Computed values

Al4B4N7P (Pm, #6) by TPSS (remark: doubtful: it includes the strain energy of another functional's geometry) -> energy of formation -0.8 eV per atom
PtSi (P4/nmm) by MS2 (remark: doubtful: it includes the strain energy of another functional's geometry) -> energy of formation -0.5 eV per atom [measured: PtSi (Pnma): formation enthalpy -120 kJ/mol (298.15 K)]
Zr3Si3N8 (R3, #146) by PBEsol -> energy of formation -1.3 eV per atom
Li4AgInSn2 (R-3m, #166) by PBEsol -> energy of formation -0.3 eV per atom
Fe3TlSe3 (P6_3/m, #176) by PBE -> energy of formation -0.3 eV per atom
SrNiGa3 (Cmcm) by PBE -> energy of formation -0.4 eV per atom
Ru2Co2PdNi3 (Pmm2) by WC -> energy of formation 0.2 eV per atom
LiCdC12 (P6/mmm, #191) by PBE -> energy of formation -0.1 eV per atom
HfZrTi2O8 (Cmm2) by r2SCAN (remark: doubtful: it includes the strain energy of another functional's geometry) -> energy of formation -3.6 eV per atom
Cu2OSe (P3m1, #156) by LDA -> energy of formation -0.3 eV per atom
Sn4SSeTe2 (Pm) by r2SCAN+rVV10 -> energy of formation -0.4 eV per atom
MgTi2P2Cl2 (Cm, #8) by PET-OMat-S (machine-learned potential) -> energy of formation -1.0 eV per atom